First-principles data

Compound, Symmetry, System, Functional, Cell volume per atom [Å^3/atom], observed
MnSnBi, "Fmmm, no. 69", -, MACE-MPA-0 (machine-learned potential), 22.3, -
Ruddlesden-Popper Sr2ZrO4, -, (001)-plane biaxial strain: -3%, PET-OMat-S (machine-learned potential), 15.2, -
ScBi2FeO6, "C2/m, no. 12", -, DFT (PBEsol), 12.7, -
GeSiN2O, P21, -, DFT (PBEsol), 12.9, -
MgV2O6, "C2/m, no. 12", -, PET-MAD-S 1.6 (machine-learned potential), 13.2, volume = 11.28 Å³/atom (diffraction)
KLiTaNbO6, "R3, no. 146", -, SevenNet-l3i5+D3(BJ) (machine-learned potential), 12.6, -
HfSnO4, Cmmm, +2% uniaxial strain along [100], DFT (PBE), 12.9, -
AcH2, "Fm-3m, no. 225", under uniaxial strain of -0.75% in the [111] direction, LDA+SOC, 16.1, -